Calculated properties

PBEsol+D3(BJ) predicts that SrPbP (P-6m2, hexagonal) has a theoretical E_gap of 0.00 eV.

DFT (PBEsol) gives Ga6PAs5 (P3m1, trigonal) a lowest Γ-point phonon frequency excluding acoustic modes (imaginary reported as negative) of 40.97 cm-1.

DFT (PBEsol) predicts that CdZnO2 (P3m1) (+2% biaxial strain in the (0001) plane) (remark: without LO-TO splitting) has a highest Γ-point phonon frequency of 516 cm-1.

GFN1-xTB (tight binding) gives wurtzite aluminium arsenide (P6_3mc, hexagonal) a V/N of 21.7 Å^3/atom. Experiment gives AlAs (F-43m) a volume of 22.67 Å³/atom (diffraction).

r²SCAN+rVV10 gives RuPdNiSi6 (P3m1, trigonal) a density of states within about 0.2 eV of the Fermi energy of 0.231 states/eV per atom.

DFT (r2SCAN) gives tricadmium diphosphide (Ia-3, cubic) a hole eff. mass (directional harmonic avg.) of 0.119 m₀. As measured, Cd3P2 (P42/nmc) has a hole mass of 0.5 m_e.

PW91 predicts that Pt2GeSi (Pmc2_1, orthorhombic) (-2% isotropic strain within the (001) plane) has a density of states within about 0.2 eV of the Fermi energy of 0.241 states/eV per atom.

PET-OMat-S (machine-learned potential) gives GeZn2PSb (P4mm, tetragonal) (remark: without LO-TO splitting) a highest Γ-point phonon frequency of 207 cm-1.

vdW-DF-cx gives LiCuZr4Sb6 (I-42m, tetragonal) (uniaxial strain ε = -2% along [110]) a V/N of 22.3 Å^3/atom.

DFT (r2SCAN) predicts that Ti2SiO6 (C2) (-2% uniaxial strain along [001]) (remark: doubtful) has a hole eff. mass (directional harmonic avg.) of 2.148 m₀.

DFT (r2SCAN) predicts that PdIrGeSi (Pm, monoclinic) has a density of states within about 0.2 eV of the Fermi energy of 0.179 states/eV per atom.

SCAN predicts that InAlSb2 (R3m, rhombohedral) (+0.75% isotropic strain within the (0001) plane) has a V/N of 32.3 Å^3/atom.

PET-OMat-S (machine-learned potential) predicts that Ga3N2P (P3m1, trigonal) has a ΔEf of -0.27 eV/atom.

DFT (PBEsol) gives sidorenkite (Na3MnCPO7) (uniaxial strain ε = +2% along [001]) a longest center-to-vertex distance in the P coordination polyhedron of 1.561 Å and an average lateral strain of -0.708 %.

SevenNet-l3i5+D3(BJ) (machine-learned potential) gives 8H-zinc(II) sulfide a V/N of 19.5 Å^3/atom. Experiment gives ZnS (P63mc) a volume of 19.71 Å³/atom (8-layer polytype, diffraction).

DFT (PBE) predicts that Pt3PdGe2Si2 (Pm, monoclinic) (-0.75% isotropic strain within the (010) plane) has a density of states within about 0.2 eV of the Fermi energy of 0.262 states/eV per atom.

PET-OMat-S+D3(BJ) (machine-learned potential) predicts that Ga3AlO6 (Cm, monoclinic) (uniaxial strain ε = +2% along [010]) has a total energy per atom referenced to zero strain of 3.517 meV atom⁻¹ and an applied uniaxial stress (σ > 0 for tension) of 5.337 GPa.

rVV10 predicts that NbWSe4 (P-6m2, hexagonal) has an a of 3.427 Å, a unit-cell edge length c of 13.06 Å, a ρ of 7.409 g/cm³ and an average distance from each atom to its closest neighbor of 2.605 Å.

MACE-MPA-0 (machine-learned potential) predicts that Zr2NbSnTe8 (P2/m) (remark: doubtful: it relaxed to a cell whose proportions differ from the given one's by over 8%) has a B0 of 13 GPa.

hybrid DFT (HSE06) gives SnCdO2 (P4mm, tetragonal) (at the lattice parameters of SnZnO2) a theoretical E_gap of 1.03 eV.

HSE06@PBE predicts that a free-standing 2D crystal of SbNbC2 (-2.4% in-plane uniaxial strain perpendicular to the shortest lattice vector) (remark: doubtful) has an E_vac − E_VBM of 6.09 eV.

PBE+U predicts that EuBF4Cl (Pmn2_1, orthorhombic) has a V/N of 15.3 Å^3/atom.

DFT (PBEsol) predicts that Ge5Si7 (Cm) (+1% biaxial strain in the (001) plane) has a me* of 0.27 m₀.

rigid-ion Morse (force field) gives Mg2Zn3O5 (Imm2) a lowest Γ-point phonon frequency excluding acoustic modes (imaginary reported as negative) of 75.08 cm-1.

DFT (r2SCAN) gives BST 50/50 (P4mm, tetragonal) a theoretical E_gap of 2.22 eV. As measured, Ba0.5Sr0.5TiO3 (alloy, Pm-3m) has an optical gap of 3.05 eV (film, spin-coated at 5500 rpm on Si(100), annealed 850 C, reflectance Tauc plot).

DFT (PBE) predicts that HfPbGeSiO8 (P-1, triclinic) (remark: doubtful: it includes the strain energy of another functional's geometry) has a ΔEf of -1.93 eV/atom.

SevenNet-l3i5 (machine-learned potential) gives MgCo2O3 (P3m1) (at 16 GPa) (remark: doubtful: it relaxed to a cell whose proportions differ from the given one's by over 8%) a V/N of 11.2 Å^3/atom.

WC gives YLuO3 (P3m1, trigonal) a theoretical minimum vertical band gap of 4.281 eV.

DFT (PBEsol) gives MgZn4S4Se (R3m) (+0.75% uniaxial strain along [1-100]) a V/N of 21.1 Å^3/atom.

DFT (r2SCAN) gives FeB-type MnB (Pnma) (spins ferromagnetic) (remark: doubtful: it includes the strain energy of another functional's geometry) a ΔEf of -0.47 eV/atom. Experimentally, MnB (orthorhombic, Pnma) has a formation enthalpy of -75.3 kJ/mol, or -0.39 eV/atom (298.15 K).

r²SCAN+rVV10 predicts that SnS (P63mc) (remark: doubtful: it relaxed to a cell whose proportions differ from the given one's by over 8%; without LO-TO splitting) has a highest Γ-point phonon frequency of 303 cm-1.

optB88-vdW predicts that CuAlPt2F12 (P-1) (remark: doubtful) has a hole eff. mass (directional harmonic avg.) of 4.343 m₀.